| Crystal | Symmetry | System | Functional | Remark | Result | expt. |
|---|---|---|---|---|---|---|
| Ti3NbN4 | I4/mmm, tetragonal | +0.5% (110) biaxial strain | CHGNet 0.3.0 (machine-learned potential) | - | volume per atom 10.0 Å³/atom | - |
| Ca2In2O5 | Ima2, orthorhombic | - | MACE-MPA-0 (machine-learned potential) | without LO-TO splitting | top zone-centre optical mode 612 cm⁻¹ | - |
| Ga4As3P | P-43m | - | HSE03 | - | calculated minimum direct energy gap 1.538 eV | Ga4As3P (alloy, F-43m): band gap 1.72 eV (film, photoluminescence) |
| trigonal tellurium | - | - | PET-OMat-S+D3(BJ) (machine-learned potential) | - | bulk modulus 34 GPa | bulk modulus 23.3 GPa (298 K) |
| MgCd2Zn3O6 | P3m1, trigonal | - | PBE | - | volume per atom 13.8 Å³/atom | - |
| BeZnSeTe | P3m1, trigonal | +1.5% (0001) biaxial strain | PBE | - | volume per atom 23.7 Å³/atom | - |
| ordered Sc2CTe0.5Se0.5 | R3m, rhombohedral | - | r²SCAN+D3(BJ) | - | m_e* 0.93 m_e | - |
| MnFePt6 | P4/mmm, tetragonal | - | PBEsol | doubtful | DOS within ~0.2 eV of E_F 0.823 states/eV per atom | - |